DFT results

Q: What does r²SCAN give for a Se-for-O substitution in trigonal silver fulminate (AgNCO) (R$\bar{3}$, No. 148) (substituted fraction x = 1/6)?
A: The unit cell dimension a is 15.58 Å, the cell parameter along the c axis is 5.784 Å, the mean nearest-neighbor distance d$_{NN}$ of the dopant site is 1.789 Å and the per-atom volume change ΔV/V$_{0}$ is 5.108 %.

Q: What does r²SCAN give for Al6 Cu1 Ti1 (Cmmm, No. 65)?
A: The unit cell dimension a is 5.553 Å, the b-axis lattice constant is 8.125 Å and the cell parameter along the c axis is 5.427 Å.

Q: What does r²SCAN give for a Lu-for-Ta substitution in double perovskite Sr$_{2}$AlTaO$_{6}$ (Fm$\bar{3}$m, No. 225) (substituted fraction x = 1/4)?
A: The unit cell dimension a is 7.865 Å, the mean dopant–neighbour distance over the 6 closest atoms is 2.130 Å and the per-atom volume change ΔV/V$_{0}$ is 2.757 %.

Task: estimate the r2SCAN+rVV10 result for Hf3 Te2 (I4/mmm, No. 139).
Answer: unit cell dimension a 3.684 Å and cell parameter along the c axis 18.24 Å
Experimentally, it has a = 3.684, c = 17.901 Å (cell quoted from ICSD entry 75936).

Task: estimate the r²SCAN result for an Ag-for-Zr substitution in AlB2-type ZrB$_{2}$ (substituted fraction x = 1/8).
Answer: unit cell dimension a 3.158 Å, cell parameter along the c axis 3.584 Å, mean dopant–neighbour distance over the 12 closest atoms 2.591 Å and per-atom volume change ΔV/V$_{0}$ 0.369 %

Q: What does r²SCAN give for Si1 Y2 Zn1 (C2/m, No. 12)?
A: The unit cell dimension a is 6.865 Å, the b-axis lattice constant is 6.865 Å, the cell parameter along the c axis is 3.716 Å, the density ρ is 5.145 g/cc, the nearest-neighbor distance averaged over all atoms is 3.056 Å and the average distance d$_{avg}$ from Si to the 8 nearest atoms is 3.057 Å.

Q: What does r²SCAN give for S substituting for F in HfTiF6 (Fm-3m) (1 in 24)?
A: The unit cell dimension a is 8.069 Å, the mean dopant–neighbour distance over the 2 closest atoms is 2.366 Å and the per-atom volume change ΔV/V$_{0}$ is -4.163 %.

Task: estimate the r²SCAN result for Au2 Nb3 (I4/mmm, No. 139).
Answer: unit cell dimension a 3.401 Å, cell parameter along the c axis 15.29 Å, density ρ 12.63 g/cc, nearest-neighbor distance averaged over all atoms 2.844 Å and minimum distance between any two atoms 2.843 Å
Measurements on it find a = 3.38, c = 15.18 Å (diffraction).

Q: What does GGA-PBEsol give for an Y-for-U substitution in Ge2 Ni2 U1 (I4/mmm, No. 139) (substituted fraction x = 1/6)?
A: The unit cell dimension a is 4.014 Å, the cell parameter along the c axis is 9.576 Å, the mean dopant–neighbour distance over the 16 closest atoms is 3.122 Å and the per-atom volume change ΔV/V$_{0}$ is 0.247 %.

Q: What does HSE06 give for Ba1 Mg1 Na2 O8 P2 (P$\bar{3}$, No. 147)?
A: The unit cell dimension a is 5.306 Å and the cell parameter along the c axis is 7.004 Å.
Experimentally, it has a = 5.304, c = 6.992 Å (diffraction).

Q: What does r²SCAN give for a Bi-for-Sb substitution (3-fold site) in Mg2 Ra3 Sb4 (C2/m, No. 12) (substituted fraction x = 1/16)?
A: The unit cell dimension a is 18.67 Å, the b-axis lattice constant is 4.963 Å, the cell parameter along the c axis is 8.017 Å, the mean dopant–neighbour distance over the 3 closest atoms is 2.965 Å and the per-atom volume change ΔV/V$_{0}$ is 0.233 %.

Q: What does r²SCAN give for a Zr-for-Sr substitution in tetragonal SrHfO$_{3}$ (I4/mcm, No. 140) (substituted fraction x = 1/8)?
A: The unit cell dimension a is 5.722 Å, the cell parameter along the c axis is 8.262 Å, the mean dopant–neighbour distance over the 8 closest atoms is 2.704 Å and the per-atom volume change ΔV/V$_{0}$ is -1.109 %.

Task: estimate the r²SCAN result for Pt2 Sc1 Zn1 (I$\bar{4}$m2, No. 119).
Answer: unit cell dimension a 3.832 Å and cell parameter along the c axis 8.589 Å

Task: estimate the r²SCAN result for Ca3LaAl8 (R3m).
Answer: unit cell dimension a 5.680 Å and cell parameter along the c axis 27.75 Å

Task: estimate the r2SCAN+rVV10 result for W substituting for Si in CdI2-type SiS2 (P-3m1) (1 in 24).
Answer: unit cell dimension a 3.295 Å, cell parameter along the c axis 5.875 Å, mean dopant–neighbour distance over the 6 closest atoms 2.404 Å and per-atom volume change ΔV/V$_{0}$ 0.609 %

Q: What does r²SCAN give for a Te-for-Sb substitution in As1 Ga1 In1 Sb1 (P222$_{1}$, No. 17) (substituted fraction x = 1/8)?
A: The unit cell dimension a is 6.141 Å, the b-axis lattice constant is 6.162 Å, the cell parameter along the c axis is 6.127 Å, the mean dopant–neighbour distance over the 4 closest atoms is 2.825 Å and the per-atom volume change ΔV/V$_{0}$ is 1.022 %.

Task: estimate the r²SCAN result for a Te-for-Al substitution (13-fold site) in Al2 Fe3 Si3 (P$\bar{1}$, No. 2) (substituted fraction x = 1/8) (remark: doubtful).
Answer: unit cell dimension a 4.581 Å, b-axis lattice constant 6.404 Å, cell parameter along the c axis 7.501 Å, mean dopant–neighbour distance over the 13 closest atoms 2.759 Å and per-atom volume change ΔV/V$_{0}$ 3.737 %

Task: estimate the r²SCAN result for Al7 Ba2 Ge1 (P$\bar{4}$m2, No. 115).
Answer: unit cell dimension a 4.620 Å and cell parameter along the c axis 11.06 Å

Task: estimate the r2SCAN+D3(BJ) result for HfZrSe2Te2 (P-3m1).
Answer: unit cell dimension a 3.874 Å and cell parameter along the c axis 26.02 Å

Q: What does r2SCAN+D3(BJ) give for ZrTiSe3Te (P3m1)?
A: The unit cell dimension a is 3.724 Å and the cell parameter along the c axis is 12.54 Å.

Task: estimate the r²SCAN result for Ag1 Mg1 Sn2 Sr1 (I$\bar{4}$m2, No. 119).
Answer: unit cell dimension a 4.643 Å, cell parameter along the c axis 12.31 Å, density ρ 5.723 g/cc, nearest-neighbor distance averaged over all atoms 2.988 Å and minimum distance between any two atoms 2.828 Å

Q: What does GGA-PBEsol give for a Mn-for-Co substitution in Co1 Rh1 Sn1 Zn1 (F$\bar{4}$3m, No. 216) (Mn doping level: 12.5%) (remark: doubtful)?
A: The unit cell dimension a is 6.087 Å, the mean dopant–neighbour distance over the 8 closest atoms is 2.683 Å and the per-atom volume change ΔV/V$_{0}$ is 1.103 %.

Task: estimate the r²SCAN result for a vanadium-for-Nb substitution (14-fold site) in C1 Nb6 P2 (C2/m, No. 12) (substituted fraction x = 1/18).
Answer: unit cell dimension a 10.44 Å, b-axis lattice constant 3.333 Å, cell parameter along the c axis 7.792 Å, mean nearest-neighbor distance d$_{NN}$ of the dopant site 2.083 Å and per-atom volume change ΔV/V$_{0}$ -0.890 %

Q: What does r²SCAN give for Mo3N2 (R-3m)?
A: The unit cell dimension a is 2.851 Å, the cell parameter along the c axis is 23.88 Å, the density ρ is 9.361 g/cc, the nearest-neighbor distance averaged over all atoms is 2.146 Å and the minimum distance between any two atoms is 2.134 Å.